Compound	Space group	System	lab value	Theory	Remark	Theoretical energy band gap [eV]
V2MoFe	Fm-3m	-	-	r²SCAN	-	0.00
In3PAsSb	Pm	-	-	HSE06	-	0.16
C15 ScIr2	-	constrained to the UIr2 lattice	unstrained ScIr2 (Fd-3m): band gap = 0 eV (a metal, no gap)	r2SCAN+SOC	-	0.00
C14H12N2O4	P-1	(001) plane strained biaxially by +1.6%, remaining dimensions unchanged	-	HSE06+D3	-	4.15
InB7N8	Imm2	-	-	r2SCAN+rVV10	-	0.00
Ti2CrN	R3m	-	-	optPBE-vdW	-	0.00
YRu	Pm-3m	-2.25% [111] uniaxial strain	-	HSE06	-	0.00
zircon-type lutetium orthovanadate	-	-1% [110] uniaxial strain	unstrained LuVO4 (I41/amd): band gap = 3.76 eV (optical absorption)	DD-PBE0	-	4.93
Hf4Ni4TlInSb2	I-4	constrained to the Hf4Pt4TlInSb2 lattice	-	HSE06	-	0.32
FeRhPdMn	I-4m2	under an applied pressure of 3 GPa	-	r2SCAN-L	-	0.00
PtCoO2	R-3m	-1% [1-100] uniaxial strain	unstrained PtCoO2 (delafossite 3R, R-3m): band gap = 0 eV (metallic, no gap)	GGA-PBEsol	-	0.00
Pb2S3	C2/c	-	-	HSE06	-	1.22
epsilon-tellurium tetraiodide	-	+0.75% [001] uniaxial strain	-	PBE0@PBE	-	3.06
TaWCo4	P-3m1	-	-	GGA-PBEsol	-	0.00
tetragonal zircon bismuth vanadate	-	uniaxial strain ∥ [001]: +2.25%, transverse dimensions constant	-	TASK	-	3.31
ZnB2C8N8	P-3m1	-	-	HSE06+D3(BJ)	-	7.24
Ga4AlP5	I-4m2	under an applied pressure of 6 GPa	-	TASK	-	2.22
NaLiSe	Cmme	-	-	HSE06	-	2.88
Sc4TaNbCo6	I4/mmm	-	-	PBEsol+DMFT	-	0.00
Bi2Si3O9	P63/m	at 8 GPa	-	TPSS	-	3.72
InAl3As2P2	P3m1	uniaxial strain ∥ [11-20]: -1.5%, transverse dimensions constant	-	DD-PBE0	-	2.01
NiOF3	C2/m	-	-	HSE06	doubtful: the run may have ended in a false, metastable or unconverged electronic or spin state	0.17
Mn3Se4	P63/m	FM	-	MS0	-	0.00
Sc2Cr2CSi2	C2/m	at 16 GPa	-	GGA-PBEsol	-	0.00
Lu3CP	Cmcm	-	-	optB88-vdW	-	0.00
Li9BiSb2	Immm	biaxial ε∥ = -0.75%, (001) plane	-	evGW@r2SCAN	doubtful: the k-mesh, or the interpolation on it, may be too coarse	1.20
Ba2ScBiN6	P4/mmm	+0.8% [110] uniaxial strain	-	r²SCAN	-	0.00
SrCaSnGeSe4	P-1	-	-	HISS	doubtful: the cells may differ in a second way, such as a distortion that only some of them made, so their differences needn't come from the stated change	1.51
MgSiAsP	Cc	P1 order with 67% unlike pairs	-	evGW@r2SCAN	-	1.91
Mg2Sc2O5	P63/mmc	-1.5% [1-100] uniaxial strain	-	r²SCAN	-	3.30
Ag3Zn6Ga2BO12	I222	+0.75% biaxial strain in the (010) plane	-	SOGGA11	-	0.19
Li2PbNb2O7	I4/mmm	-	-	B3LYP	-	3.15